Calculations on the (0001) surface of NaMnCl3 in R-3 with r2SCAN+U+rVV10 yield an E_surf of 0.21 J/m^2. Calculations on Sc4GeS2 in Cmcm with r2SCAN yield a width of the hyperbolic energy window of 0.00 eV, a metric chroma (C*) of 2, a CIELAB L* of 69, an a* of -1, a b* (yellowness/blueness) of -1 and a lowest of the three principal plasma energies of 1.98 eV. With HSE06+D3, we obtain for Pb2CdI6 in P-31m a net magnetic moment μ of 0.00 μB/atom. With r2SCAN, we obtain for Sr2Ti6O13 in C2/m a net magnetic moment μ of 0.00 μB/atom. Calculations on AgZn2AlTe4 in I-42m with r2SCAN's bands fitted to HSE06's (with spin-orbit coupling) yield an energy gap Eg of the band structure used, at the HSE06+SOC level of 1.98 eV. With DD-r2SCANH with spin-orbit coupling, we obtain for Nb2O2(Se2O5)(SeO3)2 in P1 a computed band gap Eg of 4.68 eV. Calculations on NdScTe3 in Cmcm with r2SCAN+rVV10 yield a cell volume per atom of 30.4 Å³/atom. With r2SCAN, we obtain for GdTiTaO6 in P312 (remark: without scattering by spins) a BTE-calculated LTC along the a axis at 300 K using r2SCAN of 3.74 W/m-K, a κL along b at 300 K (r2SCAN, phonon BTE) of 3.74 W/m-K, a r2SCAN BTE lattice thermal conductivity along c at 300 K of 2.36 W/m-K, a direction-averaged phonon thermal conductivity of the isotopically pure crystal at 300 K from the Boltzmann transport equation with r2SCAN of 3.29 W/m-K and a LTC in the direction of easiest heat flow at 300 K from the phonon Boltzmann equation at the r2SCAN level of 3.74 W/m-K. With r2SCAN, we obtain for Ti2V2C3 in R-3m a cell volume per atom of 10.5 Å³/atom. With r2SCAN+rVV10, we obtain for Ho2ZnSb4 in P-4m2 (remark: 4f levels left out) a computed band gap Eg of 0.00 eV. Calculations on gamma-TiCu in P4/nmm with r2SCAN yield a bulk modulus B0 of 145 GPa. Calculations on GaSiO3 in P-31m with r2SCAN yield a D_calc of 4.24 g/cm³, an E_hull (compound itself excluded from the hull) of 59 meV per atom and a cohesion energy of 5.67 eV atom⁻¹. Calculations on Sr6PdAu2 in Pnnm with r2SCAN yield a formation enthalpy of -0.53 eV atom⁻¹. Calculations on Ag2Al2Te3S in C2 with r2SCAN+rVV10 yield a cell volume per atom of 27.6 Å³/atom. Experimentally, TlCuS2 (I-42d) has a volume of 21.87 Å³/atom (diffraction). With r2SCAN, we obtain for chalcopyrite TlCuS2 in I-42d a cell volume per atom of 22.3 Å³/atom. Calculations on Zn4Sn2O7(O3) in Imm2 with r2SCAN yield a formation enthalpy of -1.21 eV atom⁻¹.